Simulation summary

compound	space group	system	theory	remark	highest Γ-point phonon frequency [1/cm]	expt.
WC-type CTa	-	-	PBEsol	without LO-TO splitting	522	-
rock-salt NZr	Fm$\bar{3}$m	-	PBEsol	without LO-TO splitting	502	-
trigonal CdMgSe$_2$	P3m1	-	PET-OMAD-S (machine-learned potential)	without LO-TO splitting	290	-
KMgH3	Pm-3m	-	PBEsol	without LO-TO splitting	1213	-
matlockite-type BaFBr	P4/nmm	-	PBEsol	without LO-TO splitting	262	-
tetragonal GeSiSn$_2$	P$\bar{4}$m2	-	PET-MAD-S 1.6 (machine-learned potential)	without LO-TO splitting	324	-
tetragonal Cu$_2$ScSi$_2$	I4/mmm	-	PET-OMAD-S (machine-learned potential)	without LO-TO splitting	519	-
B2 MoTa	-	-	MACE-MPA-0 (machine-learned potential)	without LO-TO splitting	192	-
rhombohedral LiS$_2$Sc	R$\bar{3}$m	under 8 GPa	PBEsol	without LO-TO splitting	398	-
gamma-AlTi	P4/mmm	(001) in-plane biaxial strain of +1.5%	PET-MAD-S 1.6 (machine-learned potential)	without LO-TO splitting	330	-
rhombohedral NaS$_2$Y	R$\bar{3}$m	-	LDA	without LO-TO splitting	278	highest zone-centre phonon = 279 cm⁻¹ (powder, Raman)
δ-TiH2	Fm-3m	at 4.5 GPa	PBEsol	without LO-TO splitting	1350	-
monteponite (CdO)	-	-	PET-OMAD-S (machine-learned potential)	without LO-TO splitting	263	highest zone-centre phonon = 262 cm⁻¹ (rocksalt, infrared measurements)
trigonal PdPtSn$_2$	P$\bar{3}$m1	-	r2SCAN	without LO-TO splitting	206	-
CsCl-type RuZr	-	-	PET-MAD-S 1.6 (machine-learned potential)	without LO-TO splitting	168	-
frohbergite (FeTe$_2$)	-	-	PBEsol	without LO-TO splitting	281	-
cubic HfPtSi	F$\bar{4}$3m	-	PBEsol	without LO-TO splitting	263	-
cubic Al$_3$As$_4$Sb	P$\bar{4}$3m	-	PET-MAD-S 1.6 (machine-learned potential)	without LO-TO splitting	332	-
B2 MgAg	Pm-3m	at 5 GPa	PBEsol	without LO-TO splitting	233	-
delafossite CuGaO$_2$	-	under 10 GPa	PBEsol	without LO-TO splitting	753	CuGaO2 (rhombohedral delafossite, R-3m) at ambient pressure: highest zone-centre phonon = 729 cm⁻¹ (Raman spectroscopy)
antiperovskite BiNSr$_3$	-	-	PBEsol	without LO-TO splitting	228	-
cubic PbPd$_3$	Pm$\bar{3}$m	-	LDA	without LO-TO splitting	193	-
Al3PN2	I-4m2	-	PET-OMAD-S (machine-learned potential)	without LO-TO splitting	635	-
rutile O$_2$Sn	-	-	PBEsol	without LO-TO splitting	734	highest zone-centre phonon = 782 cm⁻¹ (rutile, single crystal, B2g)
hexagonal La$_2$O$_2$S	-	under 8 GPa	PBEsol	without LO-TO splitting	424	-
rhombohedral MgO$_2$Zn	R$\bar{3}$m	[1$\bar{1}$00] axis strained uniaxially by +1.6%	rigid-ion Morse (force field)	without LO-TO splitting	700	-
rhombohedral Sb	R-3m	-	PET-OMAD-S (machine-learned potential)	without LO-TO splitting	135	highest zone-centre phonon = 150.8 cm⁻¹ (single crystal, 290 K, femtosecond pump-probe reflectivity)
CsCl-type BePd	-	-	PET-OMAD-S (machine-learned potential)	without LO-TO splitting	381	-
trigonal C$_4$MoSi$_3$	P3m1	-	PBEsol	without LO-TO splitting	830	-
IrCu	P-6m2	-	r2SCAN	without LO-TO splitting	243	-
hexagonal BSiW$_2$	P$\bar{6}$m2	-	PBEsol	without LO-TO splitting	699	-
trigonal CaMg$_2$N$_2$	P$\bar{3}$m1	-	CHGNet 0.3.0+D3(BJ) (machine-learned potential)	without LO-TO splitting	432	-